In experiments on unstrained CdF2 (cubic fluorite, Fm-3m), the band gap is 8.0 eV. Calculations on fluorite cadmium difluoride (Fm-3m) (+0.75% biaxial strain parallel to (001)) with mBJ yield a calculated band gap of 6.60 eV.
Calculations on ScGaAl₂N₄ (P4mm) (+1% axial strain in the [001] direction) with DFT-PBE yield a calculated band gap of 0.74 eV.
Calculations on cadmium(II) carbonate (R-3c) (same cell size and shape as ZnCO₃) with HSE06@PBE yield a calculated band gap of 5.61 eV.
As measured, unstrained ZnS (2H, P63mc) has a band gap of 3.91 eV (2 K, gap at Gamma). With DFT-r2SCAN, we obtain for wurtzite ZnS (P63mc) (-3% biaxial strain in the (0001) plane, other dimensions held) a calculated band gap of 2.95 eV.
With DFT-PBEsol, we obtain for Al₂AsP (P-4m2) (superlattice with a 3 + 3 repeat) a calculated band gap of 1.24 eV.
With LAK, we obtain for In₂Al₂P₃As (P3m1) a calculated band gap of 2.14 eV.
Experiment gives unstrained LiI (Fm-3m) a band gap of 6.0 eV. With PBE0, we obtain for lithium iodide (Fm-3m) (-2% axial strain in the [001] direction) a calculated band gap of 5.94 eV.
When BP (F-43m) is measured, the band gap is 2.0 eV (300 K). With GW (G0W0 from PBE), we obtain for zinc-blende boron monophosphide (F-43m) a calculated band gap of 1.92 eV.
In the lab, GaP (F-43m) shows a band gap of 2.25 eV (p-type). With DFT-PBEsol, we obtain for cubic gallium monophosphide (-0.75% biaxial strain parallel to (001)) a calculated band gap of 1.38 eV.
Calculations on SrCaO2 (P4/mmm) with DFT-HSE06 yield a calculated band gap of 4.92 eV.
Measurements on RuS2 (Pa-3) find a band gap of 1.4 eV. Calculations on pyrite-type ruthenium(IV) sulfide with GW (G0W0 from PBE) yield a calculated band gap of 0.54 eV.
With DFT-PBE, we obtain for AlB₂N₂P (P3m1) (+0.75% biaxial strain parallel to (0001)) a calculated band gap of 0.19 eV.